[PBE] hafnium orthosilicate [Cmmm], at the lattice parameters of TiSiO4: mean electronic relative permittivity = 4.246, long-wavelength refractive index (mean over directions) = 2.061 [lab value: unstrained HfSiO4 (phase not stated): electronic permittivity = 3.8]
[PBEsol] wurtzite cadmium(II) sulfide, ε_biax = +1.5% in the (0001) plane, all other strains zero (remark: doubtful): mean electronic relative permittivity = 6.518, long-wavelength refractive index (mean over directions) = 2.553 [lab value: unstrained CdS (P63mc): electronic permittivity = 5.23, refractive index = 2.5 (visible spectrum)]
[PBEsol] defect chalcopyrite cadmium indium telluride, -0.8% axial strain in the [001] direction (remark: doubtful): mean electronic relative permittivity = 10.41, long-wavelength refractive index (mean over directions) = 3.227
[PBEsol] zinc-blende aluminium phosphide [F-43m]: mean electronic relative permittivity = 8.340, long-wavelength refractive index (mean over directions) = 2.888, birefringence (extraordinary less ordinary index) = 0.000 [lab value: electronic permittivity = 7.54, refractive index = 3.027 (zincblende, 300 K)]
[PBE] Li2HgGeO4 [C2221]: mean electronic relative permittivity = 3.930, long-wavelength refractive index (mean over directions) = 1.982
[PBEsol] K2TaBiO6 [Fm-3m], at the lattice parameters of K2TaNbO6: mean electronic relative permittivity = 5.187, long-wavelength refractive index (mean over directions) = 2.277, birefringence (extraordinary less ordinary index) = 0.000
[PBE+D3(BJ)] WMoS3Se [P3m1] (remark: doubtful): mean electronic relative permittivity = 12.72, long-wavelength refractive index (mean over directions) = 3.566
[LDA] Al5InSb6 [P31m], ε_biax = +2% in the (0001) plane, all other strains zero (remark: doubtful): mean electronic relative permittivity = 12.77, long-wavelength refractive index (mean over directions) = 3.574
[r2SCAN+D3(BJ)] Y2CdS4 thiospinel: mean electronic relative permittivity = 5.519, long-wavelength refractive index (mean over directions) = 2.349, birefringence (extraordinary less ordinary index) = 0.000
[PBE+D3(BJ)] SnPtS4 [C2/m], +1.5% (001) biaxial strain (remark: doubtful): mean electronic relative permittivity = 10.63, long-wavelength refractive index (mean over directions) = 3.260
[PBEsol] table salt [Fm-3m], at the lattice parameters of NaBr: mean electronic relative permittivity = 2.426, long-wavelength refractive index (mean over directions) = 1.558, birefringence (extraordinary less ordinary index) = 0.000 [lab value: unstrained NaCl (Fm-3m): electronic permittivity = 2.32 (squared refractive index extrapolated from visible to infinite wavelength); unstrained NaCl (halite, cubic, Fm-3m): refractive index = 1.544 (at 589 nm)]
[r2SCAN] ordered Mg0.5Zn0.5O [P3m1], ε_biax = +3% in the (0001) plane, all other strains zero: mean electronic relative permittivity = 3.553, long-wavelength refractive index (mean over directions) = 1.885
[PBEsol] Cu2Se [R-3m], on the lattice of Cu2S (remark: doubtful): mean electronic relative permittivity = 15.39 [lab value: unstrained Cu2Se (α, Fm-3m): electronic permittivity = 11.6]
[PBEsol] lanthanum orthoarsenate [I41/amd], under an applied pressure of 16 GPa: mean electronic relative permittivity = 3.794, long-wavelength refractive index (mean over directions) = 1.948, birefringence (extraordinary less ordinary index) = 0.068
[PBEsol] zinc-blende ZnSe [F-43m] (remark: doubtful): mean electronic relative permittivity = 7.429, long-wavelength refractive index (mean over directions) = 2.726 [lab value: electronic permittivity = 5.9, refractive index = 2.6 (cubic, single crystal, at 633 nm)]
[LDA] KNaH2S2 [Pm]: mean electronic relative permittivity = 3.091, long-wavelength refractive index (mean over directions) = 1.758
[PBE] trirutile magnesium antimonate, ε_biax = +3% in the (001) plane, all other strains zero (remark: doubtful): mean electronic relative permittivity = 4.598, long-wavelength refractive index (mean over directions) = 2.144 [lab value: unstrained MgSb2O6 (bystromite, P42/mnm): refractive index = 1.885 (at 589 nm)]
[PBE+D3(BJ)] NbSe2Br2 [C2/m] (remark: doubtful): mean electronic relative permittivity = 7.397, long-wavelength refractive index (mean over directions) = 2.720
[r2SCAN] AgTaS3 [R3c] (remark: doubtful): mean electronic relative permittivity = 12.71, long-wavelength refractive index (mean over directions) = 3.565
[PBE] Li2PdS2 [Immm]: mean electronic relative permittivity = 7.575, long-wavelength refractive index (mean over directions) = 2.752
[PBEsol] 2H-CuInO2 [P63/mmc] (remark: doubtful): mean electronic relative permittivity = 5.512, long-wavelength refractive index (mean over directions) = 2.348
[PBE] TiSiO4 [Cmmm], +0.8% biaxial strain in the (001) plane (remark: doubtful): mean electronic relative permittivity = 5.775
[LDA] AlN [F-43m]: mean electronic relative permittivity = 4.570, long-wavelength refractive index (mean over directions) = 2.138, birefringence (extraordinary less ordinary index) = 0.000 [lab value: electronic permittivity = 4.2 (zinc blende); AlN (wurtzite, P63mc): refractive index = 2.25 (at 400 nm)]
[PBEsol] rock-salt lithium hydride, -0.8% axial strain in the [111] direction: mean electronic relative permittivity = 4.731, long-wavelength refractive index (mean over directions) = 2.175, birefringence (extraordinary less ordinary index) = 0.000, lowest optical phonon at the zone centre (negative if imaginary) = 627.4 cm⁻¹ [lab value: unstrained LiH (Fm-3m): electronic permittivity = 3.61, refractive index = 1.9847 (at 589.2 nm, 298 K, prism refraction)]